Q: What does MS-B86bl give for neutral N at an interstitial site in Au₅Ag (P4/mmm, tetragonal) (24-site supercell, μ_Ag at the Ag-rich limit) (remark: doubtful: it includes the strain energy of another functional's geometry)?
A: The formation energy is 4.29 eV.

Q: What does PBEsol+DMFT give for a Cd-for-Si substitution in hexagonal CrSi₂ (16.7% Cd doping)?
A: The largest persistent d-electron local moment in the paramagnet is 0.633 μB and the largest instantaneous d-shell magnetic moment is 2.046 μB.

Q: What does r2SCAN meta-GGA give for a Pb-for-Ti substitution (6-fold site) in Ti₄AlN₃ (P6₃/mmc, hexagonal) (12.5% Pb doping)?
A: The calculated energy of the lowest unoccupied state relative to the highest occupied state is 0.000 eV.

Task: estimate the PBEsol+DMFT result for Ti2W2C3 (C2/m).
Answer: calculated band gap E_g 0.00 eV

Task: estimate the DFT (PBEsol) result for the LaIr(101̄0) surface (P6₃/mmc, hexagonal) (15.4 Å thick).
Answer: density of states within about 0.2 eV of the Fermi energy 0.485 states/eV per atom

Q: What does OFR2 give for LaIrAuGa₂ (P4/nmm, tetragonal)?
A: The density of states within about 0.2 eV of the Fermi energy is 0.692 states/eV per atom.

Task: estimate the HSE06 hybrid DFT result for a Si-for-Al substitution in V₆MoAl (Amm2, orthorhombic) (1-in-4 replacement).
Answer: density of states within about 0.4 eV of the Fermi energy 0.752 states/eV per atom

Q: What does DD-PBE0 give for a neutral P vacancy (site 4 of 8) in In3Ga2Al3P8 (Pm) (32-atom cell)?
A: The calculated energy of the lowest unoccupied state relative to the highest occupied state is 0.000 eV.

Task: estimate the r2SCAN meta-GGA result for a neutral H-site vacancy (10-fold site) in La₂PoH₄ (R3̄m, rhombohedral) (supercell size: 49 atoms).
Answer: mean outward relaxation of the nearest neighbours around the defect -0.009 angstrom and max. displacement of host atoms 0.077 angstrom

Q: What does HSE06 hybrid DFT give for a neutral As-on-Al antisite (site 1 of 2) in Ga2Al2As3Sb (P3m1) (32-atom cell, from the pure elements) (remark: doubtful: it includes the strain energy of another functional's geometry)?
A: The formation energy is 2.50 eV.

Task: estimate the DFT (PBEsol) result for Zr2Si (I4/mmm).
Answer: volume 18.9 Å³ per atom
As measured, Zr2Si (I4/mcm) has a volume of 19.29 Å³/atom (diffraction).

Task: estimate the DFT (PBEsol) result for a neutral Al-site vacancy (site 5 of 6) in Al₆BP₇ (R3m, rhombohedral) (supercell size: 56 atoms).
Answer: largest local spin magnetic moment μ_spin 0.265 μB

Q: What does MACE-MPA-0 (machine-learned potential) give for the Ru₂Ni₃Cu₂(112̄0) surface (R3m, rhombohedral) (6.4 Å thick)?
A: The E_surf is 2.15 J/m².

Task: estimate the DFT-LDA result for Ag substituting for Cu in IrCu2 (P-3m1) (1 in 18) (remark: doubtful: it includes the strain energy of another functional's geometry).
Answer: ΔE_sub 0.46 eV

Task: estimate the PET-OMat-S (machine-learned potential) result for TiMo₂Si₃Ge₃ (C2, monoclinic).
Answer: formation energy -0.33 eV per atom

Q: What does r2SCAN+D3(BJ)-ATM give for the KNaPH(112̄0) surface (P3m1, trigonal) (12.4 Å thick)?
A: The electron affinity (EA) is 1.47 eV.

Task: estimate the SevenNet-l3i5 (machine-learned potential) result for MoRh₂Cu (I4/mmm, tetragonal).
Answer: volume 14.1 Å³ per atom

Q: What does SOGGA give for a Nb-for-Zr substitution (next to 12 Zr) in MgZr₃ (P4/mmm, tetragonal) (1-in-27 replacement)?
A: The density of states within about 0.4 eV of the Fermi energy is 1.017 states/eV per atom.

Q: What does r2SCAN+SOC give for a neutral Mg-on-Zr antisite (site 2 of 2) in MgZr₄InC₂ (P6̄m2, hexagonal) (32-atom supercell, elemental reference states) (remark: doubtful: it includes the strain energy of another functional's geometry)?
A: The formation energy is 1.73 eV.

Q: What does PET-OMAD-S (machine-learned potential) give for Sc₁₅Mo₃N₁₆F₂ (C2, monoclinic) (middle pair)?
A: The defect–defect interaction energy (negative if attractive) is 0.812 eV.

Q: What does vdW-DF-C09 give for the AgCu(110) surface (P4/mmm, tetragonal) (8.2 Å thick) (remark: doubtful)?
A: The density of states within about 0.2 eV of the Fermi energy is 0.325 states/eV per atom.

Task: estimate the HISS result for the Nb₂VC₂(001) surface (C2/m, monoclinic) (22.1 Å thick) (remark: doubtful: it includes the strain energy of another functional's geometry).
Answer: E_surf 2.83 J/m²

Q: What does HSE12 give for the (101) surface of Sr2SbBr (I41/amd) (17.5 Å film)?
A: The calculated band gap E_g is 1.96 eV.

Q: What does DFT (PBEsol) give for Zr₃Sn (Pm3̄m, cubic)?
A: The density of states within about 0.4 eV of the Fermi energy is 1.215 states/eV per atom.